{"formula": "Bi6Fe4O15", "sg": "P1", "xc": "r²SCAN+U", "B_0 [GPa]": 61}
{"formula": "HfScMnCu3O6", "sg": "P6_322", "xc": "r²SCAN+U", "B_0 [GPa]": 139}
{"formula": "lead tetrafluoride", "sg": "I4/mmm", "xc": "r2SCAN", "B_0 [GPa]": 42}
{"formula": "TiCrO4", "sg": "I4_1/a", "xc": "r²SCAN+U", "B_0 [GPa]": 244}
{"formula": "PdRhFe4", "sg": "P3m1", "xc": "r2SCAN", "B_0 [GPa]": 187}
{"formula": "ReTi2LaBaKO9", "sg": "P3m1", "xc": "r²SCAN+U", "B_0 [GPa]": 191}
{"formula": "fluorite-type lead dioxide", "xc": "r2SCAN", "B_0 [GPa]": 162, "experiment": "bulk modulus 181 GPa (CaF2 type)"}
{"formula": "Zr4Sc2O8Se2S", "sg": "P3m1", "xc": "r²SCAN+rVV10", "B_0 [GPa]": 86}
{"formula": "Sr2ON2", "sg": "I4_1/amd", "xc": "r2SCAN", "B_0 [GPa]": 74}
{"formula": "Cr5Al2Si", "sg": "I4/mcm", "xc": "r2SCAN", "B_0 [GPa]": 86}
{"formula": "AlSiO2N", "sg": "Cc", "xc": "r2SCAN", "B_0 [GPa]": 139}
{"formula": "cerium vanadate", "sg": "C2/m", "xc": "r2SCAN", "B_0 [GPa]": 38, "experiment": "CeVO4 (zircon, I41/amd): bulk modulus 125 GPa (powder, 300 K, high-pressure synchrotron XRD)"}
{"formula": "ZnNaP", "sg": "P6_3/mmc", "xc": "r2SCAN", "B_0 [GPa]": 46}
{"formula": "BaRb2I4", "sg": "I-42d", "xc": "r2SCAN", "B_0 [GPa]": 15}
{"formula": "V2Sc2O7", "sg": "Fd-3m", "xc": "r2SCAN", "B_0 [GPa]": 223}
{"formula": "MnO2", "sg": "I4/m", "xc": "r2SCAN", "B_0 [GPa]": 145, "experiment": "MnO2 (pyrolusite, P42/mnm): bulk modulus 260 GPa (isothermal)"}
{"formula": "cubic barium chloride", "sg": "Fm-3m", "xc": "r²SCAN+rVV10", "B_0 [GPa]": 34, "experiment": "BaCl2 (Pnma): bulk modulus 47.2 GPa"}
{"formula": "η-Mn3N2", "sg": "I4/mmm", "xc": "r2SCAN", "B_0 [GPa]": 138}
{"formula": "Cu7MgRh6O14", "sg": "R-3", "xc": "r2SCAN", "B_0 [GPa]": 173}
{"formula": "ScMoB2O6", "sg": "C2/c", "xc": "r2SCAN", "B_0 [GPa]": 187}
{"formula": "W3Fe4MnO16", "sg": "C2", "xc": "r²SCAN+U", "B_0 [GPa]": 169}
{"formula": "Zn2PtPd", "sg": "I4/mmm", "xc": "r2SCAN", "B_0 [GPa]": 179}
{"formula": "V3MgO7", "sg": "Pnma", "xc": "r²SCAN+U", "B_0 [GPa]": 80}
{"formula": "MoCs3F8", "sg": "I-42m", "xc": "r²SCAN+U+rVV10", "B_0 [GPa]": 36}
{"formula": "CuCo2O4", "sg": "I41/amd", "xc": "r²SCAN+U", "B_0 [GPa]": 210}
{"formula": "AlBe3ScC3", "sg": "R3m", "xc": "r2SCAN", "B_0 [GPa]": 187}
{"formula": "Be4Fe8Re2WSi", "sg": "P4/mmm", "xc": "r2SCAN", "B_0 [GPa]": 161}
{"formula": "zinc phosphate", "sg": "P-1", "xc": "r2SCAN", "B_0 [GPa]": 87}
{"formula": "Cu2ReCl6", "sg": "P-31c", "xc": "r²SCAN+rVV10", "B_0 [GPa]": 23}
{"formula": "cubic lithium iodide", "xc": "r2SCAN", "B_0 [GPa]": 21, "experiment": "bulk modulus 17.26 GPa (298 K, isothermal)"}
{"formula": "strontium iodide", "sg": "Pbca", "xc": "r²SCAN+rVV10", "B_0 [GPa]": 21}
{"formula": "orthorhombic lanthanum titanium trioxide", "xc": "r2SCAN", "B_0 [GPa]": 170}